Simulation summary

[r2SCAN meta-GGA] cubic TaMo₃ in Fm3̄m: enthalpy of formation = -0.12 eV per atom
[r²SCAN+SOC] trigonal Al₄N₃P in P3m1: N(E) within ~0.2 eV of E_F = 0.036 states/eV per atom
[HSE06 hybrid DFT] monoclinic lead hafnium oxide in C2/m: maximum phonon frequency at Γ (simulation cell) = 634.8 cm-1
[HSE06 hybrid DFT] orthorhombic PbZn₂Te₃ in Imm2: calculated energy gap = 1.54 eV
[HSE06+D3] monoclinic AgNCO in P2₁/m, +1% biaxial strain in the (001) plane: volume = 16.1 A^3/atom [experimental value: unstrained AgNCO (P21/m): volume = 14.89 Å³/atom (diffraction)]
[DD-RSH-CAM+SOC] rhombohedral LiSc₂TaO₆ in R3: calculated minimum direct band gap = 7.602 eV
[WC] triclinic InGaTeS₅ in P1: enthalpy of formation = -0.33 eV per atom
[revM06] AgCN in R3m: calculated energy gap = 6.45 eV